With r2SCAN meta-GGA, we obtain for BaThN<sub>2</sub> (space group R-3m, rhombohedral) a formation energy of -1.40 eV per atom.
With r2SCAN, of the electrons alone, at long wavelengths, we obtain for Li<sub>2</sub>AuAlP<sub>2</sub> (space group Ibam, orthorhombic) a birefringence of 1.016 and a refractive index of 3.260.
Calculations on AgAuS (space group C2/m, monoclinic) with r2SCAN, on the structure from PBEsol yield an electronic permittivity in r2SCAN of 10.00.
Calculations on Ti<sub>2</sub>TaAu (space group P4/mmm, tetragonal) with r2SCAN meta-GGA yield a formation energy of -0.25 eV per atom.
Calculations on Ce<sub>2</sub>N<sub>2</sub>Te (space group I4/mmm, tetragonal) with r2SCAN meta-GGA yield a density of 7.08 g/cm³, an energy above competing phases of -149 meV/atom and a cohesive energy of 5.75 eV/atom.
Calculations on CsCl-type CaTl (space group Pm-3m, cubic) with r2SCAN+rVV10 yield a spin polarisation of the current, negative for the minority spin of 0.0 %, a root-mean-square Fermi velocity of 10.81 10⁵ m/s, a lowest plasma frequency of any direction of 6.85 eV, a resistivity times mean free path of 11.6 10⁻¹⁶ Ω m², a resistivity times mean free path, along the best axis of 11.6 10⁻¹⁶ Ω m² and a resistivity times mean free path, along the worst axis of 11.6 10⁻¹⁶ Ω m².
With r2SCAN meta-GGA, we obtain for Li3Lu2Te4 (space group R-3m) a volume of 25.9 Å³ per atom.
Calculations on Bi2Sb2Te3 (space group R-3m) (temperature: 300) with scattering in proportion to the density of states in r2SCAN with spin-orbit coupling yield a Seebeck coefficient without doping at 300 K, with scattering in proportion to the density of states of 142 μV/K.
With r2SCAN meta-GGA, we obtain for Mg<sub>3</sub>WO<sub>6</sub> (space group R3, rhombohedral) (temperature: 300) a lattice thermal conductivity in its best direction at 300 K by the Boltzmann equation in r2SCAN of 6.91 W/(m K), a mean lattice thermal conductivity with one isotope of each element at 300 K by the Boltzmann equation in r2SCAN of 6.96 W/(m K), a share of the heat-carrying phonons' scattering that is by four-phonon collisions at 300 K by the Boltzmann equation in r2SCAN of 4 % and a free path beyond which half of the heat is carried at 300 K by the Boltzmann equation in r2SCAN of 54.8 nm.
With r2SCAN+rVV10, we obtain for BaSnTeS (space group P4mm, tetragonal) a calculated band gap of 0.59 eV.
With r2SCAN meta-GGA, we obtain for MgZr<sub>3</sub>N<sub>4</sub> (space group Pm-3m, cubic) a volume of 11.7 Å³ per atom.
Calculations on AgTaO<sub>3</sub> (silver tantalate) (space group Cc, monoclinic) with HSE06 hybrid DFT yield a calculated band gap of 3.28 eV.
Calculations on Ac<sub>2</sub>O<sub>3</sub> (actinium sesquioxide) (space group P-3m1, trigonal) with DD-r2SCANH with spin-orbit coupling yield a calculated band gap of 5.76 eV.
With r2SCAN+rVV10, we obtain for TiCuSb (space group Cmcm, orthorhombic) a largest atomic moment of 0.73 μB, a magnetisation of 0.00 T, a size of the spin polarisation at Fermi level of 0.0 % and a lead of parallel spins over the best other order of -8.3 meV per magnetic atom.
Calculations on BaAg<sub>2</sub>GeAs (space group I4mm, tetragonal) with DFT (PBEsol) yield a phonon-limited resistivity at 300 K along the best direction of 21.01 μΩ cm, a ratio of the highest to the lowest resistivity by direction of 1.05, a phonon-limited resistivity at 77 K by Ziman's formula of 4.38 μΩ cm, a rise of the phonon-limited resistivity with temperature at 300 K of 0.35 % per K, a Drude lifetime of the electrons at 300 K of 13.2 fs and a plasma energy in PBEsol of 4.13 eV.
Calculations on LiBeB<sub>2</sub>N<sub>3</sub> (space group Cm, monoclinic) with r2SCAN meta-GGA yield a formation energy of -1.20 eV per atom.
Calculations on K<sub>2</sub>PbSnO<sub>3</sub> (space group P2<sub>1</sub>, monoclinic) with DFT (PBEsol) yield a calculated band gap of 1.50 eV.
With r2SCAN+rVV10, we obtain for LiScPdSn (space group F-43m) a density of 6.79 g/cm³, an energy above competing phases of -95 meV/atom and a cohesive energy of 4.28 eV/atom.
Calculations on LiSbS2 (space group Fdd2) with rev-vdW-DF2 yield a magnetic moment of 0.00 μB per atom.
With HSE06 hybrid DFT, we obtain for InPS<sub>4</sub> (space group I-4, tetragonal) a calculated band gap of 3.46 eV. Experimentally, it has a band gap of 3.44 eV.
With DFT (PBEsol), we obtain for Re2C (space group P63/mmc) a lowest plasma frequency of any direction of 5.07 eV, a highest plasma frequency of any direction of 8.04 eV, a root-mean-square Fermi velocity of 8.37 10⁵ m/s, a resistivity times mean free path of 10.8 10⁻¹⁶ Ω m², a resistivity times mean free path, along the best axis of 6.6 10⁻¹⁶ Ω m² and a resistivity times mean free path, along the worst axis of 15.8 10⁻¹⁶ Ω m².
Calculations on LiMgPt<sub>2</sub>Sb<sub>2</sub> (space group I-42d, tetragonal) with r2SCAN meta-GGA yield a share of sunlight that a flat surface absorbs of 28 %, a plasmonic quality −ε1/ε2 at 633 nm of 2.85, a reflectance at 633 nm of 82 % and a transmittance of daylight through a film 10 nm thick of 72 %.
Calculations on Na<sub>2</sub>AgSb (space group Cmcm, orthorhombic) with r2SCAN+rVV10 yield a volume of 25.7 Å³ per atom. In experiments on it, the volume is 26.50 Å³/atom (diffraction).
Calculations on L12 YPt3 (space group Pm-3m) (compare: elements) with DFT (PBEsol) yield a band gap in PBEsol of 0.00 eV.
Calculations on ordered KNa<sub>1.5</sub>Li<sub>0.5</sub>Sb (space group P-4m2, tetragonal) with r2SCAN meta-GGA yield a magnetic moment of 0.00 μB per atom.
With r2SCAN meta-GGA, we obtain for B2 rhodium aluminide a density of 8.17 g/cm³, an energy above competing phases of -177 meV/atom, a cohesive energy of 5.68 eV/atom and a states at Fermi level of 0.22 per eV per atom. In the lab, it shows a density of 8.1 g/cm³ (X-ray).
With DFT (PBEsol), we obtain for LiLaTi<sub>2</sub>O<sub>6</sub> (space group R3, rhombohedral) a formation energy of -3.12 eV per atom.
With DFT (PBE), we obtain for Ac4In3 (space group I-43d) a magnetic moment of 0.00 μB per atom.
With HSE06 hybrid DFT, we obtain for RhF<sub>3</sub> (rhodium(III) fluoride) (space group R-3c, rhombohedral) a calculated band gap of 3.15 eV.
Calculations on Ba<sub>2</sub>BiScO<sub>6</sub> (space group Fm-3m, cubic) with HSE06 hybrid DFT yield a magnetic moment of 0.00 μB per atom.
Calculations on Rb<sub>2</sub>CaO<sub>2</sub> (space group Ibam, orthorhombic) with r2SCAN meta-GGA yield a formation energy of -1.86 eV per atom.
With derived from a calculation of effective masses (r2SCAN on HSE06+D3's structure, without spin-orbit coupling), we obtain for HgGa<sub>2</sub>Se<sub>4</sub> (mercury selenogallate) (space group C2/m, monoclinic) a mean electron mass within the layers in r2SCAN of 0.14 mₑ.